{"formula": "alpha′-gallium(III) sulfide", "sg": "Cc, #9", "expt.": "band gap = 2.8 eV, density = 3.7 g/cm³", "xc": "HSE", "calculated direct band gap [eV]": 2.93, "crystal density [g/cc]": 3.51, "decomposition energy (negative if stable) [meV atom⁻¹]": -27}
{"formula": "SrGd2O4", "sg": "Pnma, #62", "xc": "HSE", "calculated direct band gap [eV]": 5.10, "crystal density [g/cc]": 7.28, "decomposition energy (negative if stable) [meV atom⁻¹]": 15}
{"formula": "zircon-type ScVO4", "sg": "I41/amd", "expt.": "optical gap = 3.49 eV (77 K, lowest band of the luminescence excitation spectrum)", "xc": "HSE", "calculated direct band gap [eV]": 4.16}
{"formula": "BaVF6", "sg": "P-1", "xc": "r2SCAN+U", "calculated direct band gap [eV]": 1.40}
{"formula": "ZnBeGe2N4", "sg": "I-42m, #121", "xc": "HSE", "calculated direct band gap [eV]": 3.62}
{"formula": "Ba9Y2Si6O24", "sg": "R-3, #148", "xc": "HSE", "calculated direct band gap [eV]": 6.47}
{"formula": "Th2N2Te", "sg": "I4/mmm, #139", "xc": "HSE", "calculated direct band gap [eV]": 2.38}
{"formula": "magnesium hexafluorogermanate", "sg": "R-3, #148", "xc": "HSE", "calculated direct band gap [eV]": 8.73, "calculated band-gap energy (incl. SOC) [eV]": 8.72}
{"formula": "ordered MgTe0.75Se0.25", "sg": "P-4m2, #115", "xc": "HSE", "calculated direct band gap [eV]": 3.06}
{"formula": "ammonia", "sg": "P213, #198", "xc": "HSE", "calculated direct band gap [eV]": 6.25}
{"formula": "AuAsO4", "sg": "C2/c, #15", "xc": "HSE", "calculated direct band gap [eV]": 3.79}
{"formula": "CuGeON", "sg": "Pmc21, #26", "xc": "HSE", "calculated direct band gap [eV]": 2.70, "calculated band-gap energy (incl. SOC) [eV]": 2.31}
{"formula": "CuFeO3", "sg": "R-3, #148", "xc": "HSE", "calculated direct band gap [eV]": 1.60}
{"formula": "cristobalite-type boron arsenate", "xc": "HSE", "calculated direct band gap [eV]": 7.30}
{"formula": "Y3NiAlS7", "sg": "P63, #173", "xc": "HSE", "calculated direct band gap [eV]": 2.95}
{"formula": "potassium monofluorophosphate", "sg": "Pnma, #62", "xc": "HSE", "calculated direct band gap [eV]": 6.41}
{"formula": "ordered PtSe0.25S0.75", "sg": "P-4m2, #115", "xc": "HSE", "calculated direct band gap [eV]": 1.56, "calculated band-gap energy (incl. SOC) [eV]": 1.47}
{"formula": "F", "sg": "Cmce", "xc": "HSE", "calculated direct band gap [eV]": 6.17}
{"formula": "AgSc5S8", "sg": "F-43m, #216", "xc": "r²SCAN", "calculated direct band gap [eV]": 1.70}
{"formula": "NaCaFe2Si4O12", "sg": "P1, #1", "xc": "r2SCAN+U", "calculated direct band gap [eV]": 0.86}
{"formula": "orthorhombic barium digermanide", "expt.": "band gap = 1.0 eV (orthorhombic)", "xc": "HSE", "calculated direct band gap [eV]": 1.15}
{"formula": "GeV2O6", "sg": "P42/mnm", "xc": "r2SCAN+U", "calculated direct band gap [eV]": 1.28}
{"formula": "SmHfF7", "sg": "P21, #4", "xc": "HSE", "remark": "4f levels left out", "calculated direct band gap [eV]": 9.30}
{"formula": "LiSn(PO4)(OH)", "sg": "P-1", "xc": "HSE", "calculated direct band gap [eV]": 4.17}
{"formula": "ordered AgTe0.5S1.5", "sg": "Cc, #9", "xc": "HSE", "calculated direct band gap [eV]": 1.97}
{"formula": "CuGaOS", "sg": "P21/c", "xc": "HSE", "calculated direct band gap [eV]": 1.34}
{"formula": "LiMnO4·3H2O", "sg": "P63mc, #186", "xc": "HSE", "calculated direct band gap [eV]": 3.46}
{"formula": "Ba2LaCu2TaO8", "sg": "P4/mmm, #123", "xc": "HSE", "calculated direct band gap [eV]": 3.19, "crystal density [g/cc]": 7.42, "decomposition energy (negative if stable) [meV atom⁻¹]": -11}
{"formula": "Ba2Pd(AsO4)2", "sg": "C2/m, #12", "xc": "HSE", "calculated direct band gap [eV]": 3.69}
{"formula": "AgGaGeTe4", "sg": "I-4, #82", "xc": "HSE", "calculated direct band gap [eV]": 1.58, "calculated band-gap energy (incl. SOC) [eV]": 0.87}
{"formula": "Ba2(BO3)Br", "sg": "P-3m1, #164", "xc": "HSE", "calculated direct band gap [eV]": 4.89}
{"formula": "BaPdS2", "sg": "Cmcm", "xc": "r2SCANh", "calculated direct band gap [eV]": 1.13, "calculated band-gap energy (incl. SOC) [eV]": 1.13, "crystal density [g/cc]": 4.95, "decomposition energy (negative if stable) [meV atom⁻¹]": 0}